Computed values

When unstrained CuSbS2 (Pnma) is measured, the band gap is 1.4 eV (powder, diffuse reflectance). Calculations on chalcostibite CuSbS2 (Pnma) (+1% uniaxial strain along [001]) with GW (G₀W₀@r2SCAN) yield a theoretical band gap of 1.2 eV.